Calculated properties

DFT-PBE gives rhombohedral CuCrS2 (R3m, rhombohedral) a largest local spin magnetic moment μ_spin of 2.710 Bohr magnetons. Experiment gives it an ordered moment of 2.37 μB (for Cr, by neutron diffraction). DFT-PBE predicts that orthorhombic V4Co2Ni2Si3Ge (Fmm2, orthorhombic) has a largest local spin magnetic moment μ_spin of 0.463 Bohr magnetons and an energy relative to the composition-weighted average of V2CoNiSi2 and V2CoNiGe2 in their P-4m2 forms of -0.003 meV per atom. DFT-PBEsol predicts that Cd substituting for Al (site 2 of 2) in Al5GaN6 (P31m) (6.67% Cd) has a largest local spin magnetic moment μ_spin of 0.146 Bohr magnetons. DFT-PBE predicts that orthorhombic Co3Al2GeO8 (Imm2, orthorhombic) has a largest local spin magnetic moment μ_spin of 2.481 Bohr magnetons. DFT-r2SCAN predicts that carbon at the nitrogen position (C_N) in hexagonal YN (P6_3/mmc, hexagonal) (1 out of 24) (remark: doubtful) has a largest local spin magnetic moment μ_spin of 0.542 Bohr magnetons. DFT-PBE predicts that antimony at the tellurium position (Sb_Te) in antifluorite K2Te (1 out of 8) has a largest local spin magnetic moment μ_spin of 0.253 Bohr magnetons. revTPSS gives Ni6GaSi (P4/mmm) a largest local spin magnetic moment μ_spin of 0.218 Bohr magnetons. DFT-r2SCAN predicts that a neutral oxygen-site vacancy (V_O) (site 2 of 3) in orthorhombic ZrTi3O8 (C222, orthorhombic) (simulation box of 36 atoms) has a largest local spin magnetic moment μ_spin of 0.223 Bohr magnetons. rev-vdW-DF2 predicts that a free-standing 2D crystal of rhombohedral NiTiCl6 (R3, rhombohedral) (1 layer thick) has a largest local spin magnetic moment μ_spin of 1.392 Bohr magnetons. r²SCAN+rVV10 predicts that gamma-HMnO2 (P2_1/c, monoclinic) has a largest local spin magnetic moment μ_spin of 3.204 Bohr magnetons. PBE+U predicts that a (100) slab of orthorhombic MgCoO2 (Pmn2_1, orthorhombic) (thickness t = 9.8 Å) (remark: not the ground state) has a largest local spin magnetic moment μ_spin of 2.706 Bohr magnetons. PW91 gives filled skutterudite LaFe4Sb12 a largest local spin magnetic moment μ_spin of 0.231 Bohr magnetons.